DFT results

Within BLYP, tetragonal YNbO4 (space group I41/a) is found to have a theoretical smallest direct gap of 4.016 eV. In the lab, YNbO4 (monoclinic fergusonite, C2/c) shows a band gap of 4.55 eV (powder, UV-vis diffuse reflectance).

SrAs2Se3S (space group P1, no. 1) was studied in r2SCAN, where its static dielectric constant equals 17.

Within PET-OMAD-S (machine-learned potential), V3MoSi2Ge2 (space group Pmm2, no. 25) is found to have a volume of 14 Å³ per atom.

Within SevenNet-l3i5 (machine-learned potential), ScTaO4 (space group C2/m, no. 12) (remark: without LO-TO splitting) is found to have a highest zone-center phonon of 842 cm⁻¹.